DFT results

According to HSE06, AgCu3Pt2 (P3m1) has a calculated band gap of 0.0 eV.
At the PET-OMat-S (machine-learned potential) level, Y₂ScAlO₆ (#148) shows a bulk modulus of 142 GPa.
According to r2SCAN+D3(BJ), Sn₂Pt₂S₆TeSe (#8) has a density of 6.362 g/cm³, a mean distance to the nearest neighbour of 2.522 Å, a lattice constant a of 23.71 Å, a lattice constant b of 3.681 Å, a lattice constant c of 6.373 Å and a β of the conventional cell of 105.6 °.
According to r2SCANh, LaLu₃O₆ (#31) has a calculated band gap of 3.7 eV.
At the HSE06 level, Ba4SnSiTe8 (Pm) shows a calculated smallest direct gap of 1.516 eV.
According to PBEsol+DMFT, VMoP₂ (#25) (m/n superlattice, m = 3, n = 3) has a largest lasting moment of a d shell in the paramagnet of 0.190 μB, a largest instantaneous moment of a d shell of 1.836 μB and a mass enhancement of the quasiparticles of 1.173.
According to LDA, Al5P2AsSb2 (I-4m2) has a volume of 24 Å³ per atom.
At the r²SCAN level, DyCu4In (F-43m) shows a density of states within about 0.2 eV of the Fermi level of 1.397 states/eV per atom and a spin polarisation near the Fermi level of -90.74 %.
According to HISS, LiScSTe (#156) has a lowest optical phonon at the zone centre (negative if imaginary) of 119.8 cm⁻¹.
At the r2SCAN+rVV10 level, RuRh₄Al₅ (#123) shows a volume of 13 Å³ per atom.
At the r2SCAN+SOC level, ZrTe (P-6m2) shows a density of states within about 0.2 eV of the Fermi level of 0.142 states/eV per atom.
According to LDA, Sr2AuO4 (I4/mmm) has a volume of 14 Å³ per atom.
At the rVV10 level, O1-nickel dioxide (ε = +1.6% along [11̄00], all other strain components zero) (remark: doubtful: it relaxed to a cell whose proportions differ from the given one's by over 8%) shows a calculated band gap of 0.6 eV.
According to r²SCAN, K2AgLiTeSe (I212121) has a formation energy of -1.1 eV per atom.
At the LDA level, TiAl₅ (#38) shows a density of states within about 0.2 eV of the Fermi level of 0.577 states/eV per atom.
According to HSE06, tetragonal LaVO4 (I41/amd) has a lattice constant a of 7.465 Å, a lattice constant c of 6.511 Å, a density of 4.647 g/cm³ and a mean distance to the nearest neighbour of 1.830 Å. Experiment gives it a = 7.457, c = 6.548 Å (powder).
At the optB86b-vdW level, Sc₄P₃Se (#139) shows a volume of 19 Å³ per atom.
According to PBEsol+DMFT, Ta2VC2Si (I4mm) has a largest lasting moment of a d shell in the paramagnet of 0.145 μB, a largest instantaneous moment of a d shell of 1.737 μB and a mass enhancement of the quasiparticles of 1.077.
According to r²SCAN, AgCuSc₂Se₄ (#121) has a calculated band gap of 1.5 eV.
According to MACE-MPA-0 (machine-learned potential), silver(I) nitrate (#167) has a formation energy of -0.4 eV per atom. Experimentally, AgNO3 (Pbca) has a formation enthalpy of -123.02 kJ/mol (standard enthalpy).
According to PET-OMat-S (machine-learned potential), Ti4PdPt3Ge4 (P-43m) has a formation energy of -0.8 eV per atom.
At the PBEsol level, K₂TaNbO₆ (#44) shows a mean electronic relative permittivity of 5.588 and a long-wavelength refractive index (mean over directions) of 2.364. As measured, KTa0.5Nb0.5O3 (alloy) has a refractive index of 2.275 (film, at 488 nm).
According to PET-OMAD-S (machine-learned potential), Sr₂MgZn (#99) has a bulk modulus of 20 GPa.
At the r²SCAN level, Hf₃Rh₆Zn₂Ga (#71) shows a density of 12.36 g/cm³, a mean distance to the nearest neighbour of 2.693 Å, a lattice constant a of 4.413 Å, a lattice constant b of 6.222 Å, a lattice constant c of 13.24 Å and a mean distance from Zn to its 8 nearest neighbours of 2.705 Å.